Simulation summary

1. orthorhombic dilithium metasilicate (Li$_2$SiO$_3$) in No. 36: DFT (PBEsol) mean atomic volume 9.8 Å^3/atom [lab value: volume = 9.83 Å³/atom (298 K, diffraction)]
2. NaBHfO4 in I-4: PBEsol+SOC calculated min. direct gap 4.218 eV
3. monoclinic Ta$_5$Cr in No. 12: HSE06 hybrid DFT compression modulus 205 GPa
4. 1T-hafnium(IV) selenide in No. 164: rev-vdW-DF2 (remark: doubtful: two programs disagree under rev-vdW-DF2) lattice thermal conductivity κ$_L$ along c at 300 K 2.254 W/mK
5. monoclinic La$_4$YBiO$_6$ in No. 12: DFT (PBEsol) mean atomic volume 17.5 Å^3/atom
6. triclinic In$_5$SnSb$_3$Te in No. 1, -1.2% [010] uniaxial strain: PET-OMat-S (machine-learned potential) mean atomic volume 37.0 Å^3/atom
7. HfTiGe2O8 in I-4: r2SCAN meta-GGA enthalpy of formation -2.63 eV per atom
8. monoclinic Sr$_4$BrCl$_7$ in No. 6: HSE06 hybrid DFT enthalpy of formation -2.63 eV per atom
9. rhombohedral Sc$_2$Ru$_3$Ni in No. 166: r2SCAN meta-GGA electrical resistivity at 300 K 36.8 μΩ cm
10. monoclinic YSc$_3$O$_8$ in No. 8: HSE06 hybrid DFT (remark: without LO-TO splitting) highest Γ-point phonon frequency 1033 cm⁻¹
11. orthorhombic AlInN$_2$ in No. 26: vdW-DF3-opt1 mean atomic volume 12.9 Å^3/atom
12. tetragonal BaPb$_2$MgO in No. 123: WC softest optical mode frequency at q = 0 (negative if unstable) -65.73 cm⁻¹
13. tetragonal Rb$_2$NaInF$_6$ in No. 87: DFT (PBEsol) softest optical mode frequency at q = 0 (negative if unstable) 18.05 cm⁻¹, mean high-frequency relative permittivity 2.192, n$_∞$ (orientational average) 1.480, birefringence Δn (n$_e$ − n$_o$) 0.001
14. tetragonal W$_4$Cu in No. 139: r2SCAN+SOC D(E) averaged from about 0.2 eV below to about 0.2 eV above E$_F$ 0.795 states/eV per atom
15. tetragonal NiPtB₂ in I4̄m2, at 4.5 GPa: HISS+SOC calculated band gap E$_g$ 0.00 eV
16. RbCsMgCl4 in I4mm: PET-OMat-S (machine-learned potential) mean atomic volume 31.4 Å^3/atom